We ran DFT (PBEsol) on AuCr2GaO4 (C2/m) (+1% biaxial strain in the (001) plane) (remark: not the ground state) and found that its density of states within about 0.2 eV of the Fermi level is 0.312 states/eV per atom, its spin polarisation near the Fermi level is 13.07 %, its largest spin moment on one atom is 2.247 μB, its energy relative to the unstrained cell is 2.103 meV/atom and its mean in-plane stress, positive in tension is 2.537 GPa. We ran DFT (PBE) on BaSrZrNbO6 (P4mm) ((100) biaxial strain, ε = +2.4%) and found that its density of states within about 0.2 eV of the Fermi level is 0.250 states/eV per atom, its energy relative to the unstrained cell is 15.60 meV/atom and its mean in-plane stress, positive in tension is 7.233 GPa. We ran LAK on ReBC (P63mc) and found that its density of states within about 0.2 eV of the Fermi level is 0.229 states/eV per atom. We ran DFT (PBE) on La2Au2MgSn (P3m1) (on the lattice of Y2Au2MgSn) and found that its density of states within about 0.2 eV of the Fermi level is 0.978 states/eV per atom. We ran AM05 on CoPd2NiGe4 (Pm) ((001) biaxial strain, ε = +1%) and found that its density of states within about 0.2 eV of the Fermi level is 0.334 states/eV per atom. When WN (P63/mmc) is calculated with optB86b-vdW, the density of states within about 0.2 eV of the Fermi level is 0.408 states/eV per atom and the mean Fermi velocity is 7.941 10⁵ m/s. We ran DFT (PBE) on AgCu2AuSn2 (I4mm) (+2% (100) biaxial strain, out-of-plane dimension fixed) and found that its density of states within about 0.2 eV of the Fermi level is 0.354 states/eV per atom, its energy relative to the unstrained cell is 8.074 meV/atom and its mean in-plane stress, positive in tension is 3.347 GPa. When TiNbGe2 (Cmmm) (external pressure of 5 GPa) is calculated with r2SCAN meta-GGA, the density of states within about 0.2 eV of the Fermi level is 0.459 states/eV per atom and the mean Fermi velocity is 4.496 10⁵ m/s. When Ba2NiMoSe6 (Fm-3m) is calculated with DFT (PBEsol), the density of states within about 0.2 eV of the Fermi level is 0.828 states/eV per atom and the spin polarisation near the Fermi level is 18.00 %. When Sn5C3Ge2 (R3m) is calculated with DFT (PBE) (remark: doubtful), the density of states within about 0.2 eV of the Fermi level is 0.336 states/eV per atom. When iron(II) oxide (FeO) (C2/m) is calculated with DFT (PBE), the density of states within about 0.2 eV of the Fermi level is 0.600 states/eV per atom, the spin polarisation near the Fermi level is -19.57 % and the largest spin moment on one atom is 3.224 μB. Measurements on FeO (Fm-3m) find an ordered moment of 4.03 μB (for Fe, for the composition Fe₀.₉₉O, at 8 K, by neutron diffraction, on a powder). When CrPAs (C2/m) (+1.5% shear strain between [010] and [001]) is calculated with r2SCAN meta-GGA, the density of states within about 0.2 eV of the Fermi level is 0.203 states/eV per atom.